AsPd$_2$SnSr (space group P4/nmm), neutral tin vacancy, 30 atoms per supercell, pure elements as reference; DFT (LDA) (remark: doubtful: it includes the strain energy of another functional's geometry); formation enthalpy: 2.71 eV
AlPtY$_4$Zn$_2$ (space group R$\bar{3}$m), (11$\bar{2}$0) surface plane, thickness t = 12.4 Å; DFT-HSE06; calculated band gap E$_g$: 0.00 eV
Hf$_2$InPd$_3$ (space group P$\bar{3}$m1); DFT-PBEsol; E$_f$: -0.68 eV per atom
CaPt3B (space group P-31m), neutral Ar interstitial, 30-atom cell; DFT-r2SCAN; maximum displacement of a host atom from its unrelaxed position: 2.130 angstrom
AlCu$_4$Zn (space group C2/m), (010) surface plane, thickness t = 7.0 Å; MACE-MPA-0 (machine-learned potential); surface energy: 1.44 J m⁻²
ordered In$_{0.25}$Ga$_{0.75}$N (space group Pmm2), neutral nitrogen vacancy (next to 2 Ga and 2 In), 32-atom host supercell; DFT-HSE06 (remark: doubtful); calculated widest band gap in the vicinity of the Fermi level: 2.216 eV; total magnetic moment per cell: 1 μ_B [experimental value: In0.25Ga0.75N (alloy, wurtzite, P63mc): band gap 2.71 eV (film, spectroscopic ellipsometry)]
PbSe$_2$Sn$_3$Te$_2$ (space group Fmm2); DFT-r2SCAN; E$_f$: -0.37 eV per atom
Ga$_5$GeIn$_2$P$_2$Sb$_6$ (space group P1), large pair separation; DFT-r2SCAN; minimum distance between the two germanium atoms: 6.075 angstrom
AgLa$_2$Sr (space group P4mm), neutral antisite lanthanum on the strontium sublattice, 32 atoms per supercell, pure elements as reference; r2SCAN+SOC; formation enthalpy: 0.02 eV
lead sesquioxide (Pb$_2$O$_3$) (space group R$\bar{3}$), (11$\bar{2}$0) surface plane, thickness t = 11.5 Å; optPBE-vdW; E$_{vac}$ − E$_{CBM}$: 4.93 eV
Al$_3$Cu$_2$Rh (space group P$\bar{3}$m1), (11$\bar{2}$0) surface plane, thickness t = 6.3 Å; DFT-PBEsol; density of electronic states g(E) within roughly 0.2 eV on either side of the Fermi level: 0.391 states/eV per atom
Al$_3$GaMg$_4$Se$_6$Te$_4$ (space group Cm); PET-OMAD-S+D3(BJ) (machine-learned potential); Hill shear modulus: 17.81 GPa; isotropic Young's modulus in the Voigt–Reuss–Hill (VRH) scheme: 47.17 GPa; highest Gamma-point phonon wavenumber of the calculated cell: 394.2 cm^-1; energy relative to the composition-weighted average of Mg$_2$Ga$_2$Te$_2$Se$_3$ and Mg$_2$Al$_2$Te$_2$Se$_3$ in their P$\bar{3}$m1 forms: -0.435 meV atom⁻¹; Poisson's ratio (Voigt–Reuss–Hill average): 0.324
GaMg$_3$Ni$_2$ (space group Fd$\bar{3}$m), neutral antisite magnesium on the nickel sublattice, 24 atoms per supercell, pure elements as reference; DFT (LDA) (remark: doubtful: it includes the strain energy of another functional's geometry); formation enthalpy: 1.06 eV
SrAu2Al2 (space group P4/nmm), neutral Sr vacancy, 40-atom cell, from the pure elements; DFT-r2SCAN; formation enthalpy: 3.48 eV
cadmium sulfide (CdS) (space group R3m), neutral sulfur vacancy (site 3 of 3), 24-atom host supercell; DFT-r2SCAN; mean outward NN displacement Δr around the defect: -0.239 angstrom; maximum displacement of a host atom from its unrelaxed position: 0.638 angstrom
Ca2 Co1 Mo1 O6 (space group I4/m); SevenNet-0 (machine-learned potential); highest Gamma-point phonon wavenumber of the calculated cell: 740.0 cm^-1
InMoO$_4$ (space group Cmmm), (010) surface plane, thickness t = 6.8 Å; DFT-PBEsol (remark: doubtful: the cell isn't fully relaxed); surface energy: 0.52 J m⁻²
CrB-type GeY, (110) surface plane, thickness t = 3.9 Å; DFT-HSE06; density of electronic states g(E) within roughly 0.2 eV on either side of the Fermi level: 0.838 states/eV per atom
AgAuPd$_2$Sn$_4$ (space group P$\bar{3}$m1), neutral gold vacancy, 32 atoms per supercell, pure elements as reference; DFT-HSE06 (remark: doubtful: it includes the strain energy of another functional's geometry); formation enthalpy: 1.07 eV
PtRhScZn (space group F$\bar{4}$3m); DFT-r2SCAN (remark: doubtful); density of electronic states g(E) within roughly 0.4 eV on either side of the Fermi level: 0.369 states/eV per atom
Ga4SeS3 (space group C2/m), Pb substituting for Ga (site 4 of 4), 1 in 24; r2SCAN+rVV10; substitutional energy: 2.12 eV
lithium zinc phosphate (LiZnPO$_4$) (space group I$\bar{4}$); SCAN; calculated band gap E$_g$: 4.78 eV
AlIn$_2$N$_6$Sc$_3$ (space group Pm); DFT-r2SCAN; lattice parameter a: 4.513 angstrom; b: 4.508 angstrom; c lattice constant: 7.091 angstrom
In$_2$Rb$_2$S$_3$Se (space group Pm); DFT-PBEsol; energy relative to the composition-weighted average of RbInS$_2$ and RbInSe$_2$ in their R$\bar{3}$m forms: 6.752 meV atom⁻¹
ordered Al$_2$Te$_{1.5}$S$_{1.5}$ (space group Cm); DFT-PBEsol; atomic volume: 27.2 Å³/atom
AsCuMg (space group P6$_3$mc); DFT-PBEsol (remark: without LO-TO splitting); highest-frequency Γ mode without LO–TO splitting: 287 cm^-1
As$_2$SSc$_4$Se (space group P2/m), neutral scandium vacancy (next to 3 As, 2 S and 1 Se), 32 atoms per supercell, pure elements as reference; DFT-PBEsol; formation enthalpy: 2.62 eV
GdNbO4 (space group P2/c), (010) surface, 10.9 Å film; HSE03; E$_{vac}$ − E$_{CBM}$: 3.42 eV
Co2PtNi2Al3 (space group Cmmm); optB86b-vdW; density of electronic states g(E) within roughly 0.4 eV on either side of the Fermi level: 0.842 states/eV per atom
AlAs$_2$In$_2$P (space group P3m1), germanium at the arsenic position (site 3 of 4), 1/16 substitution; DFT-HSE06 (remark: doubtful); calculated widest band gap in the vicinity of the Fermi level: 0.729 eV
BaFPRu (space group P4/nmm); EV93; density of electronic states g(E) within roughly 0.2 eV on either side of the Fermi level: 0.270 states/eV per atom
H$_4$K$_4$S$_3$Se (space group P1); DFT-PBEsol; average nearest-neighbor distance for sulfur atoms: 1.356 angstrom